Calculated properties

Experiment gives Ag2CdGeS4 (orthorhombic) a band gap of 2.32 eV. Ag2CdGeS4 (I-42m) was studied in hybrid DFT (HSE06), where its calculated electronic band gap equals 1.7 eV.

ordered Ta₀.₅Nb₀.₅W₀.₅Mo₀.₅ (I4/mmm, tetragonal) was studied in r²SCAN+SOC, where its mean atomic volume equals 17 Å³/atom.

Ba3STe2 (I4/mmm) was studied in DFT-PBEsol, where its formation energy equals -1.9 eV per atom.

BaO₃Pt (C2/m, monoclinic) was studied in DFT-PBEsol, where its mean atomic volume equals 15 Å³/atom.

Within MACE-MPA-0 (machine-learned potential), AgAu₄Ni (P4/mmm, tetragonal) is found to have a G_Hill of 28.74 GPa, a VRH-averaged elastic modulus E of 80.08 GPa, a C11 of 166.2 GPa, a C12 of 97.46 GPa, a C13 of 114.5 GPa and a C33 of 138.9 GPa.

CNVW₃ (Imm2, orthorhombic) ((010)-plane biaxial strain: +3%, cell clamped out of plane) was studied in rev-vdW-DF2, where its calculated electronic band gap equals 0.0 eV.

RbTaSCl4 (C2) (-1% biaxial strain in the (010) plane) was studied in hybrid DFT (HSE06), where its calculated direct band gap equals 3.619 eV.

CaMg2P2 (P-3m1) was studied in hybrid DFT (HSE06), where its calculated electronic band gap equals 2.1 eV.

Experimentally, LaNbO4 (C2/c) has a volume of 13.95 Å³/atom (diffraction). Within DFT (r2SCAN), fergusonite LaNbO₄ is found to have a mean atomic volume of 14 Å³/atom.

As measured, unstrained MgMoN2 (P63/mmc) has a volume of 9.68 Å³/atom (298 K, diffraction). Within DFT-PBEsol, MgMoN2 (P63/mmc) (+3% biaxial strain in the (0001) plane) is found to have a mean atomic volume of 10 Å³/atom.

Al₃AsN₂ (I-4m2, tetragonal) (at the lattice parameters of Al₃N₂P) was studied in hybrid DFT (HSE06) (remark: without LO-TO splitting), where its highest optical phonon frequency at Γ equals 677 cm-1.

1T-Se₂V (P-3m1, trigonal) was studied in rVV10, where its near-Fermi-level density of states (DOS, window half-width ≈ 0.4 eV) equals 0.711 states/eV per atom, its spin polarization near the Fermi level equals 26.33 %, its frequency of the highest optical mode at Γ in the computed cell equals 309.1 cm-1 and its maximum site-projected spin moment equals 0.809 μB.

Within DFT-PBEsol, Cu₂NiSn₂ (P-6m2, hexagonal) is found to have a mean atomic volume of 16 Å³/atom.

Within hybrid DFT (HSE06), Pd₃Ti₂Zn₆Zr (Imm2, orthorhombic) is found to have a formation energy of -0.5 eV per atom.

When GeSe2 (P21/c) is measured, the band gap is 2.74 eV (at an unstated temperature). Within r²SCAN50+SOC, GeSe2 (P41212) is found to have a calculated electronic band gap of 4.3 eV.

Within LAK, V2WMo (Fm-3m) (at 3 GPa) is found to have a near-Fermi-level density of states (DOS, window half-width ≈ 0.2 eV) of 0.857 states/eV per atom and an average v_F of 5.394 10⁵ m/s.

Within hybrid DFT (HSE06), AuBaTe₃Y (Cmcm, orthorhombic) is found to have a calculated electronic band gap of 1.2 eV.

Within hybrid DFT (HSE06), Al₂Ir₂Nb₃NiZn (Amm2, orthorhombic) is found to have a mean atomic volume of 15 Å³/atom.

Within vdW-DF3-opt1, LiPF6 (Fm-3m) (remark: without LO-TO splitting) is found to have a highest optical phonon frequency at Γ of 798 cm-1.

Within hybrid DFT (HSE06), F₆KLaPb (P3, trigonal) is found to have a minimum optical phonon frequency ω_min at the Γ point (imaginary modes negative) of 33.11 cm-1.

CuGaPt₂ (Cmmm, orthorhombic) was studied in DFT-PBEsol, where its bulk elastic modulus equals 218 GPa.

Within DFT-PBEsol, NbPdTi₂ (Cmmm, orthorhombic) (remark: doubtful: it relaxed to a cell whose proportions differ from the given one's by over 8%) is found to have a mean atomic volume of 16 Å³/atom.

ordered YHg₀.₇₅Zn₀.₂₅ (P4/mmm, tetragonal) (pressurized to 8 GPa) was studied in r²SCAN+SOC, where its mean atomic volume equals 22 Å³/atom.

Within TASK, Ge₂NiPtTi₂ (R3m, rhombohedral) is found to have a directionally averaged hole effective mass (harmonic mean) of 0.762 m0.